Calculated properties

DFT (r2SCAN) predicts that Ca3Pd2Ge7 (Cmmm) has a Ca 3d PDOS at EF (states/eV/Ca atom) of 0.29, a Pd 4d PDOS at EF (states/eV/Pd atom) of 0.23, a Ge 4s PDOS at EF (states/eV/Ge atom) of 0.086 and a Ge 4p PDOS at EF (states/eV/Ge atom) of 0.43.
r²SCAN+rVV10 predicts that C11H9N3O4 (P2_1/m) has an electron density-of-states effective mass of 9.1 m_0, an effective density of states for electrons at T = 300 K of 6.8e+20 per cm³, an energy of the next conduction band above the lowest one of 0.00 eV, a hole effective mass of 4.0 m_0, a mh* (DOS) of 7.1 m_0 and a VB effective density of states at 300 K of 4.7e+20 per cm³.
DFT (r2SCAN) predicts that Ba2Pd3 (Cmce) has a first-neighbor distance r(Pd–Pd) of 2.74 Å and a minimum barium–palladium bond distance d_min of 3.25 Å.
DFT (r2SCAN) predicts that LiMgVO4 (Cmcm) has a main component Vzz of the EFG tensor at Li of -0.16 ×10²¹ V/m², a Li quadrupolar asymmetry parameter ηQ of 0.03, a Li quadrupolar coupling magnitude of 0.155 MHz, a highest NQR transition frequency for Li of 0.077 MHz, a main component Vzz of the EFG tensor at Mg of -0.46 ×10²¹ V/m² and a Mg quadrupolar asymmetry parameter ηQ of 0.46.
r²SCAN+rVV10 predicts that Sr3OTe2 (C2/c) has an elastic stiffness constant C44 of 24.3 GPa, an elastic stiffness constant C55 of 22.2 GPa, an elastic stiffness constant C66 of 14.0 GPa, an elastic stiffness constant C15 of -3.6 GPa, an elastic stiffness constant C25 of 1.5 GPa and an elastic stiffness constant C35 of -1.3 GPa.
DFT (r2SCAN) gives Y3Rh2Ir (P4/mmm) a D(EF) with spin-orbit interaction of 0.37 per eV per atom and a SOC-corrected cohesive energy of 5.72 eV/atom.
hybrid DFT (HSE06) predicts that AgInSe2 (Pna21) has a theoretical minimum direct band gap of 1.04 eV and a theoretical electronic band gap Eg with SOC included of 0.99 eV. Measurements on AgInSe2 (I-42d) find a band gap of 1.19 eV (optical transmission edge) and a band gap of 1.18 eV.
DFT (r2SCAN) predicts that Mg2PtZn (Cmcm) (remark: metallic, and in good metals electrons carry most of the heat) has a ratio of bulk modulus to shear modulus of 2.23, a longitudinal acoustic velocity of 4.21 km/s, a vt of 2.23 km/s, an average sound velocity of 2.49 km/s, a Debye temperature TD of 289 K and a theoretical minimum κL of 0.73 W m⁻¹ K⁻¹.
r²SCAN shifted to the HSE06 gap predicts that Ba2ZrH8 (Pnma) has a static refractive index n(0) of 2.02, a clamped-ion dielectric permittivity ε(∞) of 4.08, a refractive index at a wavelength of 589 nm of 2.09, a birefringence in the long-wavelength limit of 0.032, a birefringence Δn at 589 nm of 0.038 and an Abbe number of 19.
DFT (r2SCAN) gives Rh3Sb (Pm-3m) a volume per atom of 15.1 Å^3/atom.
DFT (r2SCAN) predicts that ZrCoRuAl (F-43m) has a net spin moment of 0.00 μB/atom.
DFT (r2SCAN) predicts that CaAg2Zn3 (P6/mmm) (remark: metallic, and in good metals electrons carry most of the heat) has a Wiedemann–Franz electronic thermal conductivity at 300 K of 58 W m⁻¹ K⁻¹, a ratio of bulk modulus to shear modulus of 2.35, a longitudinal acoustic velocity of 4.19 km/s, a vt of 2.18 km/s, an average sound velocity of 2.44 km/s, a Debye temperature TD of 275 K and a theoretical minimum κL of 0.68 W m⁻¹ K⁻¹.
r²SCAN+rVV10 gives NH4TlBr3 (P1) an electron occupation of the 1s subshell per hydrogen atom of 0.5, an occupied H 1s band centre relative to the VBM of -8.47 eV, an electron occupation of the 4p subshell per bromine atom of 5.4 and an occupied Br 4p band centre relative to the VBM of -1.68 eV.
DFT (r2SCAN) predicts that Y4(Te4O10)(SO4)4 (P-1) has a formation energy per atom of -2.10 eV/atom.
DFT (r2SCAN) gives TiVAl2 (P4/mmm) a CIE 1976 lightness of 78, a color coordinate a* of -1, a CIELAB b* of 2 and a C* (CIELAB color) of 2.
DFT (r2SCAN) predicts that Ba2InSn6 (P-3m1) has a D(EF) with spin-orbit interaction of 0.40 per eV per atom.